First-principles data

With mBJ, we obtain for silver copper selenide (Cmcm) a harmonic average of the effective mass of holes over crystal directions of 0.481 mₑ. With DFT-PBE, we obtain for an ultrathin sheet of Ba2SnGeTe4 (remark: doubtful) an electron affinity (EA) of 3.1 eV. Calculations on KLaF4 (P-6m2) with PBE+D3(BJ) yield a volume per atom of 14 Å3/atom. With DFT (r2SCAN), we obtain for K2Y2S3O (Pm) a formation energy from the elements of -2.4 eV atom⁻¹. Calculations on Ge2CO2 (I-4m2) with DFT (LDA) yield a volume per atom of 11 Å3/atom. With PBE+D3(BJ), we obtain for AlB2As3 (P-3m1) a volume per atom of 16 Å3/atom. Calculations on MgRh4O8 (R3m) (constrained to the MgCo4O8 lattice) with DFT-PBEsol yield an avg. NN distance rNN of 1.922 Å and an average first-shell bond length around the Rh site of 1.939 Å. Calculations on orthorhombic palladium monosilicide ((010) plane strained biaxially by +2.4%) with DFT-PBEsol yield a volume per atom of 15 Å3/atom. As measured, unstrained PdSi (Pnma) has a volume of 14.51 Å³/atom (diffraction). Calculations on Sc2O2Se (I4/mmm) (5 GPa) with DFT-PBEsol yield an effective mass of electrons of 3.07 mₑ. Calculations on CsI (Fm-3m) (-1.5% biaxial strain in the (001) plane) with PBE+D3(BJ) yield a volume per atom of 56 Å3/atom. In the lab, unstrained CsI (Pm-3m) shows a volume of 47.62 Å³/atom (diffraction). With rev-vdW-DF2, we obtain for Mo4S3Te5 (Pm) a formation energy from the elements of -0.4 eV atom⁻¹. Calculations on VCr3Si4 (R3) with PW91 yield a volume per atom of 12 Å3/atom.